Compound	Space group	System	Functional	Remark	Result	observed
ordered CdSn0.5Ge0.5Bi2	Ama2	-	MACE-MPA-0 (machine-learned potential)	-	volume 37.7 Å³/atom	-
Sc5SiTe4	I4/m	(001) plane strained biaxially by +1.5%	DFT-PBEsol	-	volume 24.2 Å³/atom	-
VCu2Ge	I4/mmm	-1% uniaxial strain along [110]	DFT-PBEsol	-	volume 12.7 Å³/atom	-
V4WRu	P4/mmm	-	SCAN	doubtful: it includes the strain energy of another functional's geometry	formation energy -0.27 eV/atom	-
Hf2WSi3C6	P3m1	-	DFT-HSE06	-	calculated band gap 0.00 eV	-
Rb2CdGeSe4	I-4	-	DFT-r2SCAN	-	hole mass (harmonic mean over directions) 0.806 m_e	-
RbMnSb	P4/nmm	-	r²SCAN+rVV10	-	volume 31.2 Å³/atom	volume = 31.60 Å³/atom (diffraction)
AuGaSeTe	R3m	-	HSE06+D3(BJ)	doubtful: it relaxed to a cell whose proportions differ from the given one's by over 8%	calculated band gap 0.00 eV	-
Ta3TiW2Pt2	I4mm	-	DFT-r2SCAN	-	density 16.97 g/cm³; mean distance to the nearest neighbour 2.764 Å; lattice constant a 4.608 Å; lattice constant c 12.43 Å; mean distance from the W site to its 14 nearest neighbours 2.951 Å	-
PbCdSTe	R3m	at 1.5 GPa	DFT-HSE06	-	calculated band gap 0.61 eV	-
LiZrCoSi	F-43m	-	PBEsol+DMFT	-	largest lasting moment of a d shell in the paramagnet 0.031 μB; largest instantaneous moment of a d shell 1.386 μB	-
W3Cu2Al4	C2/m	-	vdW-DF-cx	-	density of states within about 0.2 eV of the Fermi level 0.608 states/eV per atom	-